Simulation summary

Compound; Space group; Case; measured; Method; Remark; Result
monoclinic InGa2AlO6; Cm, monoclinic; -; -; r²SCAN; -; heat of formation -2.29 eV per atom
rhombohedral In3Te2; R-3m, rhombohedral; (01-12)-oriented surface; -; r2SCAN+rVV10; -; surface energy γ 0.44 J m⁻²
orthorhombic barium yttrium oxide (BaY2O4); Pnma, orthorhombic; -; -; r2SCAN0; -; "computed smallest direct band-gap energy Eg,dir 5.94 eV; theoretical density 5.84 g/cm3; energy above the convex hull of competing phases -31 meV/atom"
monoclinic Sr4SnN4; P21/c, monoclinic; (100)-oriented surface; -; r²SCAN; -; surface energy γ 0.86 J m⁻²
MgScO(BO3); Pnma; temperature: 300; -; Boltzmann equation in r2SCAN; -; "isotropic average of the lattice thermal conductivity at 300 K at the r2SCAN level 6.36 W/m-K; lattice thermal conductivity along the least conductive direction at 300 K (BTE, r2SCAN) 4.71 W/m-K; r2SCAN Boltzmann-transport lattice thermal conductivity anisotropy (highest/lowest direction) at 300 K 1.77; mean phonon Γ/ω at 300 K (r2SCAN BTE) 2.21 %; coherence fraction κC/(κP + κC) at 300 K from r2SCAN BTE calculations 10.09 %"
pyrochlore Y2Ti2O7; Fd-3m; -; bulk modulus 170.7 GPa (single crystal, resonant ultrasound spectroscopy); r2SCAN+rVV10; -; compression modulus 207 GPa
orthorhombic MgGaAl; Pnma, orthorhombic; gap: HSE06, wavelength: 193, period: 100, width: 30, height: 300; -; r2SCAN, with independent particles; -; "thin-film refractive index (n) at λ = 193 nm 0.29; thin-film extinction coefficient (k) at λ = 193 nm 2.16"
hexagonal BaGdZn2Ge2; P63/mmc, hexagonal; -; -; r²SCAN; -; magnetic moment per atom 0.00 Bohr magnetons per atom
MnSnF6; R-3; -; -; r2SCAN+U; -; magnetic moment per atom 0.00 Bohr magnetons per atom
tetragonal BeGeAs2; I-42d, tetragonal; -; -; Boltzmann equation in r2SCAN; -; "coherence fraction κC/(κP + κC) at 300 K from r2SCAN BTE calculations 0.00 %; r2SCAN Boltzmann-transport lattice thermal conductivity anisotropy (highest/lowest direction) at 300 K 1.03; lattice thermal conductivity along the least conductive direction at 300 K (BTE, r2SCAN) 45.25 W/m-K; r2SCAN average phonon linewidth-to-frequency ratio at 300 K 0.2 %; mean κ_lat at T = 300 K obtained by solving the phonon Boltzmann equation with r2SCAN force constants 46.05 W/m-K"
CaIrSn2; Cmcm; -; -; optB86b-vdW; -; heat of formation -0.60 eV per atom
cubic perovskite strontium ferrate(IV); Pm-3m, cubic; -; density 5.488 g/cm³ (perovskite, from unit-cell volume); r²SCAN; -; "theoretical density 5.67 g/cm3; energy above the convex hull of competing phases -31 meV/atom; crystal binding energy relative to isolated atoms 5.27 eV per atom; density of states at the Fermi energy 0.17 per eV per atom"
rhombohedral InSn4Te5; R-3m, rhombohedral; (10-17)-oriented surface; -; r2SCAN+rVV10; -; surface energy γ 0.37 J m⁻²
rhombohedral Zn3InAlO6; R3m, rhombohedral; -; -; HSE; -; computed smallest direct band-gap energy Eg,dir 3.11 eV
orthorhombic K2GdCl5; Pnma, orthorhombic; -; -; r2SCAN+rVV10; the magnetic order is undecided; magnetic moment per atom 0.88 Bohr magnetons per atom
tetragonal RhZn4; I4/m, tetragonal; (231)-oriented surface; -; r²SCAN; -; surface energy γ 1.23 J m⁻²
tetragonal BaSrZn; P4/nmm, tetragonal; -; -; r²SCAN; -; "300 K resistivity of 8-nm-wide square nanowires from r2SCAN, corrected for spin-orbit interaction where applicable 49.1 μΩ-cm; electron transport relaxation time τtr at 300 K (Drude model, r2SCAN, incl. any SOC correction) 10.9 fs; phonon-limited resistivity at 77 K from the Ziman formula (r2SCAN, including any spin-orbit correction) 9.43 μΩ-cm; r2SCAN plasma energy including any spin-orbit correction 3.26 eV; d ln ρe-ph/dT at T = 300 K (r2SCAN, SOC-corrected where applicable) 0.340 % per K; ratio of the largest to the smallest principal resistivity 1.76"
tetragonal TiAuGa2; P4/mmm, tetragonal; (212)-oriented surface; -; r²SCAN; -; E_vac − EF 4.38 eV
trigonal Sc4Cr2O9; P-3c1, trigonal; -; -; r2SCAN+U; -; magnetic moment per atom 0.00 Bohr magnetons per atom
tetragonal BeCdSn2P4; I-4, tetragonal; -; -; strained cells' levels (r2SCAN, without spin-orbit coupling); -; electron DP constant 2.8 eV
c-boron monoarsenide; -; -; -; r2SCAN+U+rVV10; -; heat of formation -0.12 eV per atom
monoclinic CaLaMgTaO6; P21, monoclinic; -; -; r2SCANh; without LO-TO splitting; top zone-centre optical mode 798 1/cm
tetragonal barium bismuth tantalate (BaBi2Ta2O9); I4/mmm, tetragonal; -; -; HSEsol; -; computed electronic band gap 3.58 eV
triclinic Bi4O7; P-1, triclinic; -; -; HSE; -; heat of formation -1.01 eV per atom